Computed values

We ran r²SCAN+rVV10 on AgAuSe (Cmcm) and found that its average volume per atom is 22.7 Å³/atom.
When Y4Cu5Ge3 (P-6m2, #187) is calculated with r2SCAN, the average volume per atom is 18.9 Å³/atom.
We ran r2SCAN on K2HfO3 (Immm, #71) and found that its average volume per atom is 14.7 Å³/atom.
When K3Pd4F13 (I4/mmm, #139) is calculated with r2SCAN, the average volume per atom is 14.3 Å³/atom.
When VPO4·H2O (C2/c, #15) is calculated with r2SCAN, the average volume per atom is 9.7 Å³/atom.
We ran PBE on K4Au3 (I-43d, #220) and found that its average volume per atom is 36.9 Å³/atom.
When Li2YCuAs2 (P3m1, #156) is calculated with r2SCAN, the average volume per atom is 16.7 Å³/atom.
We ran r²SCAN+U+rVV10 on FeMoCl6 (R3) and found that its average volume per atom is 22.1 Å³/atom.
When sodium scandium tetrafluoride (NaScF4) (I41/a, #88) is calculated with r2SCAN, the average volume per atom is 11.7 Å³/atom. In experiments on NaScF4 (P31), the volume is 12.50 Å³/atom (293 K, diffraction).
We ran r²SCAN+rVV10 on ordered Cs0.5K0.5VCl3 (Pmmn, #59) and found that its average volume per atom is 25.2 Å³/atom.
We ran r2SCAN on ZrRuB (P-62m, #189) and found that its average volume per atom is 13.3 Å³/atom.
We ran r²SCAN+U on Cs2CoO3 (I212121, #24) and found that its average volume per atom is 26.1 Å³/atom.
We ran r2SCAN on TcN (R3m) and found that its average volume per atom is 11.1 Å³/atom.
We ran r2SCAN on NbCrNi2Sn2 (P63/mmc) and found that its average volume per atom is 15.7 Å³/atom.
When CaGe (Cmcm) is calculated with r2SCAN, the average volume per atom is 24.6 Å³/atom.
We ran r2SCAN on TlAgF6 (P21/c, #14) and found that its average volume per atom is 14.2 Å³/atom.